| crystal | symmetry | functional | volume per atom [A^3/atom] | measured |
|---|---|---|---|---|
| BiGdO₃ | R-3, no. 148 | r²SCAN | 15.9 | - |
| NiV2Te2O10 | P-1 | r²SCAN+U | 11.9 | volume 11.92 Å³/atom (293 K, diffraction) |